Calculated properties

Compound & Symmetry & Case & Theory & Remark & V/N [Å³/atom] & experiment \\
\hline
Ca2HfBiO6 & R3 & [1-100] axis strained uniaxially by +3% & r²SCAN & - & 14.1 & - \\
C18H14N2S4 & P21/c & -1% biaxial strain in the (100) plane & r2SCAN+D4 & - & 10.9 & unstrained C18H14N2S4 (P21/c): volume = 11.28 Å³/atom (295 K, diffraction) \\
AuAlSiSe4 & I-4 & - & HSE06 & - & 24.3 & - \\
WGeO$_{4}$ & Pnna & under biaxial strain of -2% in the (001) plane & PBEsol & - & 12.7 & - \\
MnFe$_{2}$Ga$_{3}$ & Cmmm & - & PET-OMat-S (machine-learned potential) & - & 13.0 & - \\
Sb$_{4}$S$_{3}$ & R$\bar{3}$m & under biaxial strain of -2% in the (0001) plane & r2SCAN+rVV10 & - & 26.5 & - \\
Mg$_{2}$Zn$_{4}$S$_{5}$Te & P3 & - & PBEsol & - & 21.6 & - \\
Hf$_{5}$Pt$_{3}$ & P$\bar{4}$m2 & - & PBEsol & - & 18.1 & - \\
zirconium titanate & C2/m & - & MACE-MPA-0 (machine-learned potential) & - & 13.6 & - \\
MgLaIrGe2 & I-4m2 & - & TPSS & - & 19.7 & - \\
HfNbS$_{4}$ & P2/m & - & rVV10 & - & 21.1 & - \\
Mn6Pd5Ni & Immm & - & PBEsol & not the ground state & 14.0 & - \\